{"compound": "2H-ScCuO₂", "system": "manganese on the copper site, substituted fraction x = 1/8", "method": "PBEsol", "net magnetic moment of the simulation cell (spin only) [μ_B]": 4, "maximum local spin moment [μ_B]": 3.362}
{"compound": "BeZn₃SeTe₃", "space_group": "Cm, no. 8", "system": "(010) surface, 6.2 Å thick layer", "method": "PBEsol+D3(BJ)", "VBM depth below vacuum [eV]": 5.54}
{"compound": "BaMnP₂Se₈", "space_group": "P3̄, no. 147", "system": "(101̄0) surface, 5.3 Å thick layer", "method": "PBEsol", "maximum local spin moment [μ_B]": 3.490}
{"compound": "Ti₃In", "space_group": "Pmmn, no. 59", "system": "(100) surface, 11.8 Å thick layer", "method": "MACE-MPA-0 (machine-learned potential)", "surface energy γ [J m-2]": 1.48}
{"compound": "MgZn4S3Te2", "space_group": "R3m", "system": "(11-20) surface, 6.0 Å film", "method": "HSE06", "surface energy γ [J m-2]": 0.25}
{"compound": "Mg₆MnGa₂", "system": "slab cut parallel to the (101̄0) plane, about 14 Å thick, orientation given in the ordered crystal's axes, with indium in place of the outermost gallium", "method": "PBEsol+DMFT", "calculated E_gap [eV]": 0.00}
{"compound": "La₂H₂Cl₃I", "space_group": "P3m1, no. 156", "method": "MN12-SX", "calculated maximum gap around the Fermi energy [eV]": 4.441, "calculated HOMO-LUMO gap [eV]": 4.441}
{"compound": "Zr₅TaZn₄", "space_group": "P4/mmm, no. 123", "system": "(110) surface, 7.1 Å thick layer", "method": "HISS", "average DOS within approximately ±0.2 eV of the Fermi level [states/eV per atom]": 0.816}
{"compound": "HfZrO", "space_group": "P2/m, no. 10", "method": "MACE-MPA-0 (machine-learned potential)", "shear modulus (VRH average) [GPa]": 80.42, "Hill Young's modulus EH [GPa]": 211.0, "Poisson's ratio (Voigt–Reuss–Hill average)": 0.312, "speed of sound (longitudinal, polycrystalline) [km/s]": 5.402, "polycrystalline transverse sound velocity [km/s]": 2.825, "θD from elastic constants [K]": 375.8}
{"compound": "LN-type ZnSnO₃", "system": "calcium on the tin site, substituted fraction x = 1/8", "measured": "undoped ZnSnO3 (R3c): band gap = 3.4 eV", "method": "PBE0", "calculated maximum gap around the Fermi energy [eV]": 2.285, "calculated HOMO-LUMO gap [eV]": 1.447, "net magnetic moment of the simulation cell (spin only) [μ_B]": 2, "maximum local spin moment [μ_B]": 0.329}
{"compound": "MgGeO₃", "space_group": "P2₁/m, no. 11", "system": "nanosheet, thickness of 2 layers", "measured": "bulk MgGeO3 (Pbca): optical gap = 5.68 eV (polycrystal, 295 K, diffuse reflectance)", "method": "HSE06+D3", "calculated E_gap [eV]": 5.41}
{"compound": "Rb₂TcBr₂I₄", "space_group": "C2/m, no. 12", "method": "r²SCAN+SOC", "calculated E_gap [eV]": 0.00}
{"compound": "MgHg₃Te₄", "space_group": "Pmn2₁, no. 31", "system": "neutral tellurium on the mercury site (site 2 of 2), pure-element reservoirs, 32-atom supercell", "method": "PBEsol", "energy of formation [eV]": 1.54}
{"compound": "Ti₃Ir₂In₃", "space_group": "P6̄2m, no. 189", "method": "PBEsol", "elastic stiffness constant C33 [GPa]": 266.2, "elastic stiffness constant C44 [GPa]": 76.29, "Poisson's ratio (Voigt–Reuss–Hill average)": 0.288, "speed of sound (longitudinal, polycrystalline) [km/s]": 4.914, "polycrystalline transverse sound velocity [km/s]": 2.679, "θD from elastic constants [K]": 344.0}
{"compound": "Cd₃SSe₂", "space_group": "Cc, no. 9", "system": "(010) surface, 12.7 Å thick layer", "method": "HISS", "electron affinity [eV]": 4.15}
{"compound": "GeSiO₄", "space_group": "Cc, no. 9", "method": "r2SCAN", "cell volume per atom [Å^3/atom]": 14.6}